| Crystal | Symmetry | Case | Functional | Remark | Result | lab value |
|---|---|---|---|---|---|---|
| HfSnS2Se2 | P3m1, #156 | iron substituting for tin, 1 out of 4 | MACE-MPA-0 (machine-learned potential) | doubtful: it includes the strain energy of another functional's geometry | substitution energy E_sub 0.26 eV | - |
| cristobalite-type boron arsenate | - | neutral arsenic vacancy, periodic cell with 30 atoms | DFT (PBEsol) | - | mean radial displacement of the defect's first coordination shell (positive outward) -0.419 Å; displacement d_max of the most displaced host atom 0.942 Å | - |
| In2GaP2As | Imm2 | (010) surface, 18.4 Å film | DFT-LDA | - | conduction band minimum below the vacuum level 4.53 eV | - |
| Ge2Si | I-4m2, #119 | antimony substituting for germanium (next to 4 Ge), 1 out of 20 | r2SCAN meta-GGA | - | unit cell dimension a 3.971 Å; lattice parameter c 16.88 Å; mean distance between the dopant and its 4 nearest neighbours 2.632 Å; per-atom volume change ΔV/V_0 1.874 % | - |
| distrontium nitride | R-3m, #166 | boron substituting for nitrogen, dopant: B, 14.3% | DFT (PBEsol) | - | unit cell dimension a 3.863 Å; lattice parameter c 20.69 Å; mean distance between the dopant and its 6 nearest neighbours 2.761 Å; per-atom volume change ΔV/V_0 3.413 % | - |
| CuPt-type InAlP2 | - | (11-20)-oriented surface, 4.0 Å thick film | AM05 | - | calculated band gap E_g 2.04 eV | In0.5Al0.5P (zincblende random alloy, F-43m): smallest direct gap 2.6 eV (film, low-temperature optical absorption) |
| Mg4AsCl5 | P-62m | - | DFT (PBEsol) | - | electron effective mass 0.30 m_0 | - |
| TiNbAlC | P-3m1, #164 | hafnium substituting for niobium, 1 out of 8 | DFT (PBEsol) | - | electronic density of states near the Fermi level (within about 0.4 eV) 0.346 states/eV per atom | - |
| Sn2BiSb3Te8 | Pm, #6 | - | PBE0@PBE | doubtful: the step to a band edge, which was taken from another method's bands, may not hold here | calculated minimum vertical band gap 1.008 eV | - |
| Sn2SSe3 | Pc, #7 | 2D slab, 2-layer slab | HSE06@PBE | - | calculated minimum vertical band gap 1.558 eV | - |
| TaNbCN | P3m1, #156 | (11-20)-oriented surface, 4.5 Å thick film | PET-OMAD-S (machine-learned potential) | - | surface energy 3.08 J/m2 | - |
| GeSi3 | P3m1, #156 | neutral germanium vacancy (site 3 of 4), periodic cell with 48 atoms | r2SCAN meta-GGA | doubtful | total magnetization of the cell 0.497 μB; maximum atom-resolved spin moment 0.058 μB | - |
| YScGaN3 | P3m1, #156 | neutral native nitrogen interstitial, periodic cell with 24 atoms | WC | doubtful | total magnetization of the cell 0.000 μB; maximum atom-resolved spin moment 0.000 μB | - |
| Pt2Ga3 | P-3m1, #164 | (0001)-oriented surface, 5.3 Å thick film | r2SCAN meta-GGA | - | surface energy 1.10 J/m2 | - |
| indium orthotantalate | Cmcm, #63 | - | DFT (PBE) | - | density ρ 6.433 g/cc; mean nearest-neighbor separation 1.906 Å; unit cell dimension a 6.064 Å; lattice parameter b 9.018 Å; lattice parameter c 6.793 Å; avg. distance from Ta to its 4 NNs 1.872 Å | - |
| SnSi5Ge5C | Pm, #6 | aluminum substituting for silicon (site 1 of 5), 1 out of 10 | DFT (PBEsol) | - | electronic density of states near the Fermi level (within about 0.4 eV) 0.117 states/eV per atom | - |
| TiSiC2 | P3m1 | (11-20) surface, 9.7 Å film | DFT (PBE) | doubtful: it includes the strain energy of another functional's geometry | surface energy 1.89 J/m2 | - |
| manganous sulfide | R-3m, #166 | neutral interstitial nitrogen, periodic cell with 28 atoms | DFT (PBEsol) | - | displacement d_max of the most displaced host atom 0.768 Å | - |
| KAgO2 | P2_1/c, #14 | - | SevenNet-l3i5+D3(BJ) (machine-learned potential) | - | E_form -0.63 eV atom⁻¹ | - |
| Ag2InGaTe4 | I-4, #82 | - | r2SCAN meta-GGA | - | volume 32.4 Å3/atom | - |
| Zn2SSe | R3m, #160 | - | DFT (PBE) | - | unit cell dimension a 3.953 Å; lattice parameter c 19.39 Å | - |
| copper indium selenide | R3m, #160 | (11-20)-oriented surface, 4.2 Å thick film | DFT (PBE) | - | calculated minimum vertical band gap 1.182 eV | bulk CuInSe2 (I-42d): band gap 1.01 eV |
| Cd2GaTaP4 | Pmm2 | Si substituting for P (next to 2 Cd and 2 Ta), 1 in 16 | DFT (PBEsol) | - | substitution energy E_sub 1.92 eV | - |
| wurtzite carborundum | - | boron substituting for carbon, 1 out of 18 | r2SCAN meta-GGA | - | unit cell dimension a 3.084 Å; lattice parameter c 5.082 Å; mean distance between the dopant and its 4 nearest neighbours 1.938 Å; per-atom volume change ΔV/V_0 1.320 % | - |
| Al2Ga2SbAs3 | Cmm2, #35 | - | DFT-LDA | - | bulk modulus 68 GPa | - |
| Si7Ge | P-43m | - | GFN1-xTB (tight binding) | - | highest phonon frequency at q = 0 for the cell used in the calculation 438.4 cm^-1; enthalpy of mixing ΔH_mix with respect to pure Fd-3m germanium and Fd-3m silicon -53.68 meV atom⁻¹ | - |
| AuCrS2 | R-3m | (11-20) surface, 3.6 Å film | DFT (PBE) | - | workfunction 5.18 eV | - |
| anhydrite (CaSO4) | Cmcm | (100) surface, 10.5 Å film | MS2 | doubtful: it includes the strain energy of another functional's geometry | surface energy 0.31 J/m2 | - |
| SnGe2N4 | P21/m | (010) surface, 6.4 Å film | SCAN | - | conduction band minimum below the vacuum level 5.37 eV | - |
| Na4BaSrCd2Sb4 | Pm | - | r2SCAN meta-GGA | - | G_H 15.31 GPa; Hill Young's modulus E_H 39.38 GPa; highest phonon frequency at q = 0 for the cell used in the calculation 189.0 cm^-1; energy relative to the composition-weighted average of Na2SrCdSb2 and Na2BaCdSb2 in their Pmc21 forms 1.696 meV atom⁻¹; isotropic Poisson ratio (VRH) 0.286; longitudinal wave velocity of the polycrystalline aggregate 3.311 km s⁻¹ | - |
| WPt3 | I4/mmm, #139 | - | PW91 | - | electronic density of states near the Fermi level (within about 0.4 eV) 0.698 states/eV per atom | - |
| BiPTa2O4S4 | Cm, #8 | 2D slab, 2-layer slab | PBE+D3(BJ) | - | cleaving energy 0.38 J/m2 | - |